Calculated properties

- Na2MnSiSe4 in P-4, +1% (100) biaxial strain: TASK maximum spin magnetic moment on a single atom 4.479 μ_B
- MnGeO2 in Cmc2_1, +1% (010) biaxial strain: LDA+U maximum spin magnetic moment on a single atom 4.588 μ_B
- oxygen (O) in P4_12_12: SCAN+rVV10 maximum spin magnetic moment on a single atom 0.834 μ_B
- kaliochalcite (KH3Cu2S2O10): PBEsol+SOC maximum spin magnetic moment on a single atom 0.634 μ_B, maximum absolute site-resolved orbital moment m_orb 0.070 μ_B
- C12H12Br2Cl2CuN2 in P-1, +3% biaxial strain in the (001) plane: LDA maximum spin magnetic moment on a single atom 0.437 μ_B
- MnRh3Ga2 in P-3m1, ↑↓↑↓ spin order: rev-vdW-DF2 maximum spin magnetic moment on a single atom 3.578 μ_B
- Cs2LiCrBr6 in P-3m1, spins parallel: MS-PBEl maximum spin magnetic moment on a single atom 2.966 μ_B
- Li2MnSiSe4 in I-42m: r²SCANh maximum spin magnetic moment on a single atom 4.488 μ_B
- Ce2O2S in P-3m1, +2% (0001) biaxial strain: PBEsol maximum spin magnetic moment on a single atom 0.794 μ_B, ΔE vs. the undeformed cell 8.988 meV atom⁻¹, mean biaxial stress (tension positive) 3.888 GPa
- iron monoboride (FeB) in Pnma, FM configuration: MS1 maximum spin magnetic moment on a single atom 1.291 μ_B; vs experiment: FeB (Pnma): ordered moment = 1.1 μB (for Fe, 4 K, magnetisation)
- MnBi2Ta2O9 in Cmc2_1: r2SCAN maximum spin magnetic moment on a single atom 4.560 μ_B
- C6H16CoN10O8 in P-1, +3.6% (001) biaxial strain: rVV10 maximum spin magnetic moment on a single atom 2.599 μ_B, ΔE vs. the undeformed cell 2.511 meV atom⁻¹, mean biaxial stress (tension positive) 1.201 GPa
- BeMnO2 in I-42d: TM (remark: not the ground state) maximum spin magnetic moment on a single atom 4.396 μ_B
- K2Fe2Si2O7 in P-31m: PBE+U maximum spin magnetic moment on a single atom 3.780 μ_B
- Co3Zn2 in P4/mmm: optPBE-vdW maximum spin magnetic moment on a single atom 1.674 μ_B
- C4H12Br4CuN2 in C2/c, at 12 GPa: PBEsol+D3(BJ) maximum spin magnetic moment on a single atom 0.390 μ_B